DFT results

Crystal  Space group  Case  Theory  Remark  Result  lab value
TlScS2  P63/mmc  -2% biaxial strain in the (10-10) plane  LDA  -  elastic strain energy 7.242 meV/atom; average in-plane stress (tensile positive) -2.758 GPa  -
TiSe2  -  2D slab, -0.5% biaxial strain in its plane  GFN1-xTB (tight binding)  -  elastic strain energy 0.289 meV/atom; avg. in-plane σ_2D (tension > 0) -0.200 N/m  -
scheelite-type LuVO4  I41/a  -  PBE  doubtful: it includes the strain energy of another functional's geometry  formation energy per atom -2.88 eV/atom  -
AlGa  P4/mmm  at 2 GPa  LDA  -  lowest zone-center optical phonon frequency (negative if imaginary) 119.5 cm-1  -
Bi3SbTe6  -  2D slab  HSE06+D3(BJ)  -  electron affinity 4.22 eV  -
Re2S3Se  P3m1  -  rVV10  -  N(E_F) 0.970 states/eV per atom  -
AlGaO3  R-3  -  r2SCAN  -  calculated minimum vertical band gap 4.616 eV  AlGaO3 (alloy, R-3c): band gap 6.45 eV (film, XPS energy-loss onset)
FeLiNa2F6  P-3m1  -  AM05  -  maximum local spin moment 4.119 Bohr magnetons  -